PET-OMat-S (machine-learned potential) gives BaCaMn2O6 (P4/mmm) (+0.5% biaxial strain in the (001) plane) (remark: not the ground state) an energy relative to the unstrained cell of 0.433 meV/atom and a mean in-plane stress, positive in tension of 1.153 GPa.
DFT (LDA) gives hexagonal MoSeTe (P63mc, #186) a hole mass (harmonic mean over directions) of 1.151 m_e.
HSEsol predicts that a two-dimensional crystal of Sn2ZrTiS8 (tin zirconium titanium sulfide) has a computed band gap of 0.89 eV.
hybrid DFT (HSE06) gives monoclinic VFeP2S6 (C2, #5) (pressure: 1 GPa) a largest spin moment on one atom of 3.445 μB.
hybrid DFT (HSE06) gives monoclinic ZrSnS4 (zirconium tin sulfide) (P2/m, #10) (-1% [001] uniaxial strain) a computed band gap of 0.58 eV.
PET-OMAD-S (machine-learned potential) gives Si5Ge7 (Cm) (at 1 GPa) a volume of 21.2 Å³/atom.
DFT (r2SCAN) gives trigonal LiCaGaF6 (lithium calcium gallium fluoride) (P-31c, #163) (remark: doubtful: it includes the strain energy of another functional's geometry) a formation energy of -3.42 eV/atom.
GW (G0W0@PBE) predicts that tetragonal HfTiO4 (hafnium titanium oxide) (I41md, #109) (under biaxial strain of +1.5% in the (001) plane) has a computed smallest direct gap of 4.077 eV.
PBE+D3(BJ) predicts that β-MnO2 (P42/mnm, #136) (remark: not the ground state) has a volume of 9.4 Å³/atom. In experiments on it, the volume is 9.25 Å³/atom (diffraction).
rSCAN predicts that tetragonal Ta3Si5C8 (P-4, #81) has a computed band gap of 0.00 eV.
DFT (LDA) predicts that SnGeS2 (Cm) (-0.75% biaxial strain in the (001) plane) has an energy relative to the unstrained cell of 0.686 meV/atom and a mean in-plane stress, positive in tension of -0.619 GPa.
DFT-PBE gives monoclinic NaLi2Bi3S6 (sodium lithium bismuth sulfide) (C2/m, #12) (under biaxial strain of +3% in the (010) plane) a volume of 23.7 Å³/atom.